(101̄0)-oriented wurtzite MgTe surface, slab thickness = 12.0 Å by PBE+D3 => valence band maximum below the vacuum level 5.99 eV
(100)-oriented tetragonal Ti₂Mo₂CN surface (space group No. 119), slab thickness = 4.2 Å by GGA-PBEsol => average nearest-neighbor distance ⟨dNN⟩ 2.014 Å, distance between the top and bottom atomic planes of the slab 2.753 Å, closest atom–atom distance 1.996 Å
(001)-oriented rock salt NaF surface, slab thickness = 6.9 Å by GGA-PBEsol => average nearest-neighbor distance ⟨dNN⟩ 2.309 Å, distance between the top and bottom atomic planes of the slab 4.645 Å, closest atom–atom distance 2.302 Å
In2GaAl2As5 (space group R3m), (11-20) surface, 8.3 Å film by r2SCAN+rVV10 (remark: doubtful: it includes the strain energy of another functional's geometry) => E_surf 0.76 J/m²
hexagonal WS₂ (space group No. 194), ultrathin sheet, 3-layer stack by rev-vdW-DF2 => computed VBM–CBM gap 1.11 eV [expt.: WS2 (2H, P63/mmc): optical gap 1.99 eV (monolayer, film, photoluminescence)]
rhombohedral CdPtF₆ (space group No. 148) by GGA-PBEsol => computed largest gap near EF 1.964 eV, computed highest occupied to lowest unoccupied eigenvalue gap 1.964 eV
tetragonal In₄AlP₄Sb (space group No. 82) by MACE-MPA-0 (machine-learned potential) => lowest Γ-point phonon frequency excluding acoustic modes (imaginary reported as negative) 64.85 cm^-1
AlGaP2 (space group Pmmn) by LDA => electronic density of states near the Fermi level (within about 0.2 eV) 0.444 states/eV per atom
MoPb2 (space group P6222), (0001) surface, 5.0 Å film by EAM (force field) => E_surf 0.11 J/m²
monoclinic AlInB₆P₄Sb₄ (space group No. 8) by PET-OMat-S (machine-learned potential) => volume per atom 17.6 Å³/atom
Ca2N (space group R-3m), (11-20) surface, 3.6 Å film by r²SCAN (remark: doubtful: it includes the strain energy of another functional's geometry) => E_surf 0.71 J/m²
monoclinic TaSi₃C₄ (space group No. 8), neutral Si vacancy (V(Si)) (site 3 of 3), 24 atoms per supercell by r²SCAN (remark: doubtful: a label or description may not fit the structure that was computed) => electronic density of states near the Fermi level (within about 0.4 eV) 0.246 states/eV per atom
orthorhombic SnZrSi₂O₈ (space group No. 47) by MACE-MPA-0 (machine-learned potential) => volume per atom 10.6 Å³/atom
tetragonal SrBaF₄ (space group No. 123), neutral Ba-on-Sr antisite defect (Ba(Sr)), 24 atoms per supercell by HSE06@PBE => computed largest gap near EF 8.603 eV, computed highest occupied to lowest unoccupied eigenvalue gap 8.603 eV
In3Cu5O4 (space group P2) by GGA-PBE => unit-cell edge length a 4.530 Å, unit-cell parameter b 7.358 Å, lattice parameter c 6.311 Å
triclinic Al₅In₃Ga₄As₁₂ (space group No. 1) by r²SCAN => orientationally averaged effective hole mass (harmonic average) 0.190 m_0